DFT results

Experimentally, P4O10 (R3c) has a volume of 14.48 Å³/atom (diffraction). With MS2, we obtain for hexagonal P$_{4}$O$_{10}$ (remark: it relaxed far from the starting structure) a volume of 17.6 Å³ per atom.

Calculations on B1 CsH with revPBE+D3 yield an elastic stiffness c33 of 22.0 GPa, an elastic stiffness c44 of 5.7 GPa and an elastic stiffness c66 of 5.7 GPa.

When BiCdO2Cl (P21/m) is measured, the volume is 18.65 Å³/atom (293 K, diffraction). Calculations on BiCdO2Cl (P21/m) with RPBE (remark: it relaxed far from the starting structure) yield a volume of 22.9 Å³ per atom.

Experiment gives RbMnF3 (Pm-3m) a static permittivity of 9.02 (300 K, from infrared reflection analysis, infrared reflectivity). With PBEsol, we obtain for perovskite RbMnF3 (Pm-3m) a static dielectric constant ε$_{0}$ of 9.7.

Calculations on alpha-Na$_{2}$B$_{4}$O$_{7}$ with r2SCAN+rVV10 yield a crystal cohesive energy of 6.20 eV per atom.

With r2SCAN0, we obtain for ZrSnS$_{3}$ (Pnma) (remark: the highest polar mode's) a transverse optical phonon frequency at the Γ point of 347 cm-1.

Experiment gives NaBr (Fm-3m) a highest zone-centre phonon of 135 cm⁻¹ (film, far-infrared transmission). Calculations on rocksalt NaBr with PET-MAD, harmonic, on a structure that the potential relaxed and DFT didn't (remark: without LO-TO splitting) yield a top zone-centre optical mode of 139 cm-1.

With r2SCAN, we obtain for alpha-Ag$_{3}$VO$_{4}$ an enthalpy of formation of -1.27 eV per atom.

Calculations on orthorhombic SiSe$_{2}$ (Ibam) with OFR2 yield a calculated direct gap E$_{g}$^dir of 1.91 eV.

Measurements on ZnSb2O6 (P42/mnm) find a band gap of 3.38 eV (tri-rutile, single crystal, optical absorption). With CAM-B3LYP, we obtain for ordoñezite (ZnSb$_{2}$O$_{6}$) (with r2SCAN cell and atomic positions) a calculated E$_{g}$ of 5.82 eV.

With HSE06, we obtain for red bronze KMo$_{3}$O$_{9}$ (C2/m) (DFT+U geometry obtained with the r2SCAN functional) a calculated E$_{g}$ of 1.01 eV.

Experiment gives Na2Te (Fm-3m) a volume of 32.42 Å³/atom (diffraction). With PBE+D3, we obtain for Na2Te (Fm-3m) a volume of 30.8 Å³ per atom.

Calculations on chalcopyrite ZnGeP$_{2}$ (I-42d) with AM05 yield an isotropic modulus of rigidity of 52.0 GPa, an orientation-averaged Young's modulus of 128 GPa, an isotropic Poisson's ratio of 0.234, an elastic stiffness c11 of 129 GPa, an elastic stiffness c12 of 55.6 GPa and an elastic stiffness c13 of 57.1 GPa.

Calculations on Cs$_{2}$CdSn$_{3}$Se$_{8}$ (P2$_{1}$2$_{1}$2$_{1}$) with PBEsol yield an enthalpy of formation of -0.63 eV per atom.

When RbCl (Fm-3m) is measured, the band gap is 8.2 eV (rocksalt, 80 K, direct, Γ15(3/2)-Γ1 interband threshold, optical absorption). With G0W0 from HSE06, we obtain for rocksalt RbCl (Fm-3m) (geometry: r2SCAN-rVV10) a calculated direct gap E$_{g}$^dir of 8.57 eV.

With B3LYP, we obtain for B2 ZrCo (Pm-3m) a magnetic moment of 0.51 μB/atom.